First-principles data

[r²SCAN+rVV10] MoFeSi (space group Pnma): magnetic moment = 0.0 μB per atom
[r²SCAN+rVV10] ordered Mg0.8Hg0.2S(0 0 1) slab (space group I4/m): surface energy = 0.6 J m⁻²
[r²SCAN+rVV10] ZnGa2GeAs4 (space group I-4), interstitial H: Eb of one added H atom = -1.50 eV, V(host + one H atom) − V(host) = 16.7 Å3, M_tot(host cell + one H atom) − M_tot(host cell) = 0.00 Bohr magnetons
[DFT-r2SCAN] Ni2GaAlSi (space group P3m1): formation energy per atom = -0.5 eV per atom
[r²SCAN+rVV10] Rb5H4 (space group P-3m1): cell volume per atom = 31 A^3/atom
[DFT-r2SCAN] LaAlSi(1 1 2) slab (space group I4_1md) (remark: on the Si side of (112), nearest to Al and Si): r2SCAN energy of H2 fragments coadsorbed on neighboring sites = -0.74 eV
[DFT-r2SCAN] Zn2PdO3 (space group P42/mmc), (201) surface: surface energy = 1.4 J m⁻²
[DFT-r2SCAN] Ta5Nb4Mo3B4C8 (space group Amm2): ρ_calc = 10.71 g cm⁻³, formation energy ΔEcp relative to the most competing phases = 11 meV per atom, energy of cohesion = 7.68 eV per atom, density of states at the Fermi level = 0.24 per eV per atom
[r²SCAN+rVV10] Ge7As (space group P-3m1): cell volume per atom = 23 A^3/atom
[DFT-r2SCAN] Ag5MgBeAl5Te12(2 0 -1) slab (space group C2): surface energy = 0.3 J m⁻²
[the study of a defect (r²SCAN+rVV10, against HSE06's band edges)] RbCu2I3 (space group Pnma), Te on I's site: ΔEf of the defect at midgap under optimal growth conditions for its formation = 0.19 eV
[r²SCAN+rVV10] BaMn(BO3)2 (space group R-3): magnetic moment = 0.0 μB per atom
[DFT-r2SCAN] Ir8Pd3Hg3CdGa3Al6 (space group Pmm2): ρ_calc = 13.45 g cm⁻³, formation energy ΔEcp relative to the most competing phases = 17 meV per atom, energy of cohesion = 4.94 eV per atom, density of states at the Fermi level = 0.24 per eV per atom
[r²SCAN+DMFT at 600 K with a fixed double counting] MnNi2Pt3 (space group Cmmm), double counting: fixed, kelvin: 600: smaller of the magnetic-ion shares of the valence and conduction band edge states in DMFT, taken as 0 when no gap exists or a wide band sets it = 0.00 %
[DFT-r2SCAN] Sc6Hf4C8Te (space group P2/m): bulk modulus B = 113 GPa
[DFT-r2SCAN] Au2GaGe3As (space group Pmma): cell volume per atom = 22 A^3/atom
[DFT-r2SCAN] NiTe(02-21) slab (space group R3m), spin-paired calculation: surface energy = 0.5 J m⁻²
[DFT-r2SCAN] KLiF2 (space group Cmcm): formation energy per atom = -3.0 eV per atom
[DFT-r2SCAN] Fe2Al3(0 0 1) slab (space group I4/mmm): work function φ = 3.3 eV
[DFT-r2SCAN] ThZr5C4N2 (space group P2_1/m): formation energy per atom = -1.3 eV per atom
[r²SCAN, from the Fermi surface] WRu2Ir (space group Ama2): average plasma frequency = 4.67 eV
[HSEsol] Zn16PbGe15Sb31I (space group P1): calculated band-gap energy = 0.5 eV
[DFT-r2SCAN] LaZr2CN2(01-12) slab (space group P-3m1): work function φ = 2.2 eV
[r²SCAN+rVV10] ReI3 (space group P2_1/m): cell volume per atom = 37 A^3/atom [expt.: volume = 35.92 Å³/atom (diffraction)]
[DFT-r2SCAN] Co2Pt3 (space group I4/mmm): magnetic moment = 1.1 μB per atom
[DFT-r2SCAN] lead-tin yellow type I (Pb2SnO4) (space group P4_2/mbc): modulus of rigidity = 15 GPa, Young's modulus E = 42 GPa
[DFT-r2SCAN] Cu3Se2 (space group Ia-3d), spin-paired calculation: cell volume per atom = 17 A^3/atom [expt.: Cu3Se2 (P-421m): volume = 17.56 Å³/atom (diffraction)]
[DFT-r2SCAN] Hf3SiO8 (space group P-43m): magnetic moment = 0.0 μB per atom
[r²SCAN+rVV10] Pt7AuSb16 (space group P-1): Young's modulus E = 160 GPa
[DFT-r2SCAN] Ba4Al6O12(O2) (space group R3m): ρ_calc = 3.76 g cm⁻³, energy of cohesion = 6.05 eV per atom
[r²SCAN+rVV10] InSeCl(2 0 -1) slab (space group P2_1/c): surface energy = 0.2 J m⁻²
[r²SCAN+rVV10] Ba3Ge4 (space group P-4m2): formation energy per atom = -0.6 eV per atom